Computed values

SrZrSe3 (No. 62) was studied in GGA-PBE, where its atomic volume equals 26 A^3/atom.
Within r²SCAN+rVV10, Y2Pd3Te3 (Imm2) is found to have an atomic volume of 25 A^3/atom.
Within r²SCAN+U, FePa2O6 (No. 71) is found to have an atomic volume of 12 A^3/atom.
Within r²SCAN+rVV10, PtBr4 (No. 88) is found to have an atomic volume of 28 A^3/atom.
Within r²SCAN+U, BaFe2O4 (P-31m) is found to have an atomic volume of 16 A^3/atom. Experiment gives BaFe2O4 (Cmc21) a volume of 15.47 Å³/atom (diffraction).
PbCoCl4 (No. 122) was studied in r²SCAN+U, where its atomic volume equals 28 A^3/atom.
Na2BeP (No. 129) was studied in r²SCAN, where its atomic volume equals 20 A^3/atom.
BaSrAlRuO6 (F-43m) was studied in r²SCAN, where its atomic volume equals 12 A^3/atom.
Within HSE, Zn3As2 (No. 115) is found to have an atomic volume of 21 A^3/atom. Experiment gives Zn3As2 (Pn-3m) a volume of 19.61 Å³/atom (diffraction).
ZrBrCl (No. 62) (spin-paired calculation) was studied in r²SCAN+rVV10, where its atomic volume equals 24 A^3/atom.
Na7Re2N7 (P-1) (no spin) was studied in r²SCAN, where its atomic volume equals 18 A^3/atom.
Within HSE, BaCuScSe3 (No. 63) is found to have an atomic volume of 24 A^3/atom.
Dy4Ir7Sn6 (No. 107) was studied in r²SCAN, where its atomic volume equals 20 A^3/atom.
YbPdZn (No. 62) was studied in r²SCAN, where its atomic volume equals 19 A^3/atom.
VReBr6 (No. 58) was studied in r²SCAN+U+rVV10, where its atomic volume equals 28 A^3/atom.
NiTeSe (P21/c) was studied in r²SCAN, where its atomic volume equals 21 A^3/atom.
Within HSE, Cs2KInP2 (No. 72) is found to have an atomic volume of 35 A^3/atom.
Within GGA-PBEsol, NdSn3Sb5 (P3m1) is found to have an atomic volume of 30 A^3/atom.
Na2PtC2 (No. 164) was studied in r²SCAN, where its atomic volume equals 18 A^3/atom.
elpasolite Cs2NaScF6 was studied in r²SCAN0, where its atomic volume equals 17 A^3/atom.
Within r²SCAN+U+rVV10, CuNiBr4 (No. 31) is found to have an atomic volume of 24 A^3/atom.
CaTa2O4 (No. 26) was studied in r²SCAN, where its atomic volume equals 13 A^3/atom.
Within r²SCAN+U, Li2CrO3 (No. 43) is found to have an atomic volume of 8 A^3/atom.
Within HSE, Hf2GeO6 (C2/c) is found to have an atomic volume of 11 A^3/atom.
ordered K0.5Na0.5SbO3 (No. 121) was studied in r²SCAN+rVV10, where its atomic volume equals 12 A^3/atom.
Fr2HfCl6 (P-3m1) was studied in HSEsol, where its atomic volume equals 31 A^3/atom.
Within r²SCAN+rVV10, Rb2TeSe2 (Cmc21) is found to have an atomic volume of 34 A^3/atom.
Hf2N2Te (No. 15) was studied in r²SCAN, where its atomic volume equals 19 A^3/atom.
Na3Li(SO4)2 (C2) was studied in GGA-PBEsol, where its atomic volume equals 14 A^3/atom.
(As4S4)(NH3)2 (No. 5) was studied in r²SCAN+rVV10, where its atomic volume equals 18 A^3/atom.
Within r²SCAN, Fe(OH)3 (Cc) is found to have an atomic volume of 8 A^3/atom.
Within r²SCAN+rVV10, As2Te3 (Cm) is found to have an atomic volume of 30 A^3/atom. When As2Te3 (C2/m) is measured, the volume is 28.35 Å³/atom (300 K, diffraction).